First-principles data

3R-tungsten disulphide in R3m, no. 160, two-dimensional structure, 3 layers thick / DFT (LDA) (remark: doubtful) / IP 5.25 eV [expt.: WS2 (R3m): ionisation energy 5.74 eV (film, 1 layer)]
(0 1 0)-oriented Al2PSb surface in Cm, no. 8, 10.4 Å thick film / DFT-PBE / IP 5.20 eV